Calculated properties

Compound; Symmetry; Case; Method; Volume [Å³/atom]; experimental value
potassium metaniobate; Pm-3m, cubic; -; DFT-PBE; 13.1; KNbO3 (P4mm): volume 12.98 Å³/atom (diffraction)
A15 trichromium silicide; -; ε_biax = -1% in the (110) plane; DFT-r2SCAN; 11.0; unstrained Cr3Si (Pm-3n): volume 11.81 Å³/atom (diffraction)
Ag3Cu3Sn2; P-6m2, hexagonal; -2.4% uniaxial strain parallel to [1-100]; DFT-PBEsol; 16.1; -
YbMn2Sb2; P-3m1, trigonal; ε_biax = -2% in the (0001) plane; r2SCAN+rVV10; 24.9; unstrained YbMn2Sb2 (P-3m1): volume 26.35 Å³/atom (diffraction)
ordered HfSi1.5Ge2.5; I-4m2, tetragonal; -; rev-vdW-DF2; 24.8; -
GaAl2PAs2; P3m1; +1.5% uniaxial strain along [0001]; DFT-PBE; 22.9; -
ordered CdS0.25Se0.75; P4/mmm, tetragonal; -; SevenNet-l3i5 (machine-learned potential); 23.1; -
Ruddlesden–Popper K2La2Ti3O10; -; ε_biax = +0.8% in the (110) plane; MACE-MPA-0 (machine-learned potential); 13.7; -
TiGe; F-43m, cubic; -; PET-OMat-S (machine-learned potential); 25.0; -
Sc3Y2Al3N8; Cm, monoclinic; ε_biax = -2.4% in the (010) plane; DFT-r2SCAN; 11.1; -
LaScSi2O7; C2, monoclinic; P = 8 GPa; SevenNet-0 (machine-learned potential); 12.3; -
Sr3HfSn2O9; P4/mmm, tetragonal; -; DFT-PBEsol; 13.5; -